Calculations on HP-bismuth(III) oxide with the RPA on two polymorphs yield a correction by the RPA to the energy above the start of 0.0 meV per atom and an energy above the start by the RPA of 0.0 meV per atom.

With r2SCAN, we obtain for Hf2TiN4 (Pnma) an energy of formation of -1.76 eV/atom.

Calculations on Cu2ZnSi4CO12F2 (P-1) with r2SCAN+U+rVV10 yield a density of 3.40 g/cm³.

With r2SCAN, we obtain for Ca21Bi8Br18 (Fm-3m) a calculated least direct gap of 1.86 eV.

With HSE06, we obtain for Sr2Os2O7 (Fd-3m) a calculated least direct gap of 1.00 eV.

Calculations on the K2Se2O7 (1 1 0) surface (C2) with r2SCAN yield a surface energy of 0.17 J/m2.

Calculations on CuGe2Sb3 (Imm2) (spin-paired calculation) with r2SCAN+rVV10 yield an energy of formation of 0.10 eV/atom.

Calculations on BeCN2 (Pnma) with r2SCAN yield a volume of 9.5 Å³/atom.

With r2SCAN, we obtain for La7B (R-3) a volume of 34.7 Å³/atom.

Calculations on WMnFe3Ge (Amm2) with r2SCAN+rVV10 (remark: the magnetic order is undecided) yield a largest atomic moment of 3.66 μB, a magnetisation of 0.00 T, a size of the spin polarisation at Fermi level of 0.00 % and a lead of parallel spins over the best other order of -3.7 meV per magnetic atom.

Calculations on the Cs4HgP2 (10-14) surface (R-3m) with r2SCAN+rVV10 yield a surface energy of 0.29 J/m2.

Calculations on Bi6RuO12 (P-1) with r2SCAN yield a volume of 15.0 Å³/atom.

Calculations on the MgHgSe2 (1 1 0) surface (I-42d) with r2SCAN+rVV10 yield an ionization energy of 6.09 eV.

With r2SCAN, we obtain for silicon dioxide (SiO2) (C2/m) a volume of 14.5 Å³/atom. When SiO2 (P3221) is measured, the volume is 12.57 Å³/atom (diffraction).

Calculations on KFePdF6 (I4/mmm) with r2SCAN+U yield a calculated band gap of 2.08 eV.

Calculations on Ta3Pt4C (R-3) with r2SCAN yield a volume of 15.0 Å³/atom.